{"compound": "hexagonal LiCaGa", "space_group": "P-6m2", "system": "(0001)-plane biaxial strain: -2.4%", "method": "r²SCAN", "unit-cell edge length a [Å]": 4.694, "unit-cell parameter c [Å]": 10.64, "volumetric mass density [g/cc]": 2.865, "nearest-neighbor distance averaged over all atoms [Å]": 2.876, "distance from lithium to the closest atom in its first coordination shell [Å]": 2.710, "maximum first-shell Li–neighbour separation r_max [Å]": 2.727}
{"compound": "orthorhombic Ca3Fe2O5", "space_group": "Immm", "method": "PBE+U", "unit-cell edge length a [Å]": 3.276, "lattice constant b [Å]": 3.908, "unit-cell parameter c [Å]": 20.51}
{"compound": "tetragonal CuBiOTe", "space_group": "P4/nmm", "system": "-3% uniaxial deformation along [001]", "lab value": "unstrained CuBiOTe (P4/nmm): a = 4.04, c = 9.52 Å (powder)", "method": "PBE", "unit-cell edge length a [Å]": 4.095, "unit-cell parameter c [Å]": 9.450, "volumetric mass density [g/cc]": 8.720, "nearest-neighbor distance averaged over all atoms [Å]": 2.518, "distance from bismuth to the closest atom in its first coordination shell [Å]": 2.376, "maximum first-shell Bi–neighbour separation r_max [Å]": 2.376}
{"compound": "Eu2Mg7Pr2Ge6", "space_group": "C2/m", "method": "PBE+U", "unit-cell edge length a [Å]": 16.83, "lattice constant b [Å]": 4.490, "unit-cell parameter c [Å]": 12.56, "lattice parameter β (conventional cell) [deg]": 121.5}